Computed values

Q: What does r2SCAN give for ZrNb2N4 (P6_3/mmc)?
A: The bulk modulus K is 295 GPa.

Task: estimate the r2SCAN+U+rVV10 result for MnSi2O6 (P-1).
Answer: bulk modulus K 51 GPa

Q: What does PBEsol give for BaLa3Cu20Au4 (Pm)?
A: The bulk modulus K is 115 GPa.

Task: estimate the r2SCAN result for Sc2SbSe (Pnma).
Answer: bulk modulus K 76 GPa

Q: What does r2SCAN+U give for LiBa4NiW2O12 (C2/m)?
A: The bulk modulus K is 113 GPa.

Q: What does r2SCAN give for scheelite-type YVO4?
A: The bulk modulus K is 155 GPa.
As measured, it has a bulk modulus of 138 GPa (powder, high-pressure XRD).

Q: What does r2SCAN give for Hf4CN2 (C2/m)?
A: The bulk modulus K is 220 GPa.

Q: What does r2SCAN+rVV10 give for Ti5S6 (P-3m1)?
A: The bulk modulus K is 74 GPa.

Q: What does r2SCAN give for YTa3O9 (Pmc21)?
A: The bulk modulus K is 130 GPa.

Q: What does r2SCAN give for Sc8C3O6 (P-31m)?
A: The bulk modulus K is 140 GPa.

Task: estimate the r2SCAN result for Zr2O (P6_3/mmc).
Answer: bulk modulus K 164 GPa

Q: What does r2SCAN+U give for TiVO4(OH) (P2_1/c)?
A: The bulk modulus K is 59 GPa.

Q: What does r2SCAN+rVV10 give for CuSn2As3 (Cc)?
A: The bulk modulus K is 66 GPa.

Task: estimate the r2SCAN+rVV10 result for BSI (Pca2_1).
Answer: bulk modulus K 34 GPa

Task: estimate the r2SCAN+rVV10 result for In2AsSe (P-3m1).
Answer: bulk modulus K 37 GPa

Task: estimate the r2SCAN result for Bi5NiPd10Te7 (Cm).
Answer: bulk modulus K 92 GPa

Task: estimate the r2SCAN result for HfNb3Se2 (Cm).
Answer: bulk modulus K 93 GPa

Task: estimate the PBEsol result for BaPtAu2Ga4 (P4/mmm).
Answer: bulk modulus K 86 GPa

Task: estimate the r2SCAN result for Sc2Al2Si3 (R-3m).
Answer: bulk modulus K 81 GPa

Q: What does r2SCAN give for GaB6 (R-3m)?
A: The bulk modulus K is 154 GPa.

Task: estimate the r2SCAN result for BaCd4Al12S21 (Fmm2).
Answer: bulk modulus K 37 GPa

Q: What does r2SCAN give for Zr4Hg2C3 (P-3m1)?
A: The bulk modulus K is 141 GPa.

Q: What does r2SCAN+D4 give for Nb2S (P4/nmm)?
A: The bulk modulus K is 91 GPa.

Q: What does r2SCAN+rVV10 give for CaRh(OH)Te2 (P3m1)?
A: The bulk modulus K is 64 GPa.

Task: estimate the r2SCAN result for Hf2ZrN4 (I-42d).
Answer: bulk modulus K 209 GPa

Q: What does r2SCAN give for Ni4GeAs (P2_1/m)?
A: The bulk modulus K is 161 GPa.

Task: estimate the r2SCAN result for Cu4Zn2InO8 (I4/mmm).
Answer: bulk modulus K 144 GPa

Task: estimate the r2SCAN result for Cr2MnC2 (Pnma).
Answer: bulk modulus K 234 GPa

Task: estimate the r2SCAN+rVV10 result for MnSn5O12 (Pmmm).
Answer: bulk modulus K 216 GPa

Task: estimate the r2SCAN result for La2RuCu2 (Cmcm).
Answer: bulk modulus K 74 GPa

Q: What does r2SCAN give for Co3IrGe6Te2 (P1)?
A: The bulk modulus K is 110 GPa.

Q: What does r2SCAN+U give for RbNiO2 (I-42d)?
A: The bulk modulus K is 66 GPa.